[DFT-r2SCAN] KLi3SiO4 (space group P1): ΔEf = -2.46 eV per atom
[HSE06 with PBEsol spin-orbit shift] Cu2O with 10^16 lithium dopant atoms per cubic centimetre, synthesized at 1100 °C with the anion share set to 1: acceptor ionization energy = 0.145 eV
[r²SCAN+rVV10] K2C2 (space group Immm): cell volume per atom = 25.7 A^3/atom [experiment: K2C2 (C2/m): volume 32.07 Å³/atom (diffraction)]
[r²SCAN] crystal of CdTe grown under hydrogen at 10^0 bar, anion share 0.2 and a temperature of 800 °C, with phosphorus doping of 10^16.65 per cm³: log10 of the free hole concentration p in cm⁻³ = 17.00, acceptor ionization energy = 0.0498 eV, compensating charge density (log10 of the value in cm⁻³) = 14.48, supersaturation in energy terms = -1.05 eV
[DFT-PBE] BaAlSi (space group P4/nmm): ρ_calc = 3.55 g/cm^3, cohesive energy = 3.63 eV per atom, DOS at the Fermi level = 0.64 per eV per atom
[DFT-r2SCAN] FeNiSi (space group Pnma): ΔEf = -0.35 eV per atom
[DFT-r2SCAN] ThMnGe3 (space group I4mm): ρ_calc = 8.69 g/cm^3, E_hull (compound itself excluded from the hull) = 112 meV per atom, cohesive energy = 4.55 eV per atom, DOS at the Fermi level = 0.46 per eV per atom
[PET-MAD corrected by r²SCAN, by classical dynamics] BaCa2Ti2H14 (space group I4/mmm) (remark: an upper limit): log₁₀ of the hydrogen self-diffusion coefficient (or its upper limit) from molecular dynamics with a DFT-corrected interatomic potential at 600 K with 2% of H sites vacant = -7.34 cm²/s, log σ_ion (or upper bound) for H at T = 600 K and 2% H-site vacancy concentration = -1.99 log₁₀ of S/cm
[DFT-PBEsol] LaCuSi (space group P63/mmc): ρ_calc = 6.16 g/cm^3, DOS at the Fermi level = 0.38 per eV per atom
[DFT-PBE] K3Cu4Se4 (space group P2/m), (10-2) facet: surface energy γ = 0.25 J m⁻²
[DFT-r2SCAN] hexagonal TiB2: calculated bandgap = 0.00 eV [experiment: band gap 0 eV (a metal, no gap)]
[DFT-r2SCAN] Gd3Ni2B2N3 (space group I4/mmm) (remark: the magnetic order is undecided): max. atomic moment = 6.92 μB, saturation magnetisation μ_0M_s = 0.66 T, magnitude of the spin polarisation P at the Fermi energy = 5 %, E(lowest non-FM order) − E(FM) = -4 meV per magnetic atom
[DFT-r2SCAN] Er3Pt4 (space group R-3), (41-50) facet: work function φ = 3.59 eV
[DFT-PBE] ThFe2Si2 (space group I4/mmm), no spin: ΔEf = -0.71 eV per atom
[DFT-r2SCAN] Sr2Pt2H (space group P-6m2): calculated bandgap = 0.00 eV
[r²SCAN] SnS with 10^19.25 sodium dopant atoms per cubic centimetre, synthesized at 250 °C with the anion share set to 1: log10 of the free hole concentration p in cm⁻³ = 19.39, supersaturation in energy terms = -0.163 eV